DFT results

* NaCl-type NdN: rev-vdW-DF2 (remark: 4f levels left out) calculated E_gap 0.00 eV
* alpha-KLuW2O8: r2SCAN cohesive energy 6.39 eV per atom
* Zn2P2S6 (space group C2/m): AM05 (remark: it relaxed far from the starting structure) unit cell dimension a 5.926 Å, unit-cell parameter b 10.265 Å, cell parameter along the c axis 11.439 Å, β 100.57 deg; vs experiment: a = 5.97 Å (on the paper's own axes)
* argutite (GeO2): PBEsol compression modulus 229 GPa; vs experiment: bulk modulus = 258 GPa (rutile, K' assumed 7)
* FeSiO3 (space group Pbca): revPBE+D3 (remark: D3 may have made this false; it relaxed far from the starting structure) V/N 11.3 Å^3/atom; vs experiment: volume = 10.94 Å³/atom (diffraction)
* ferroelectric NaNO2: HSE06+D3 highest vibrational frequency at Γ including longitudinal-transverse optical splitting 1486 cm^-1
* Ba4Ga4SnSe12 (space group P-421c): PBE0 V/N 29.6 Å^3/atom; vs experiment: volume = 28.69 Å³/atom (153 K, diffraction)
* CrOCl (space group Pmmn): vdW-DF-cx (remark: in its own antiferromagnetic order) magnetization M 0.00 μ_B/atom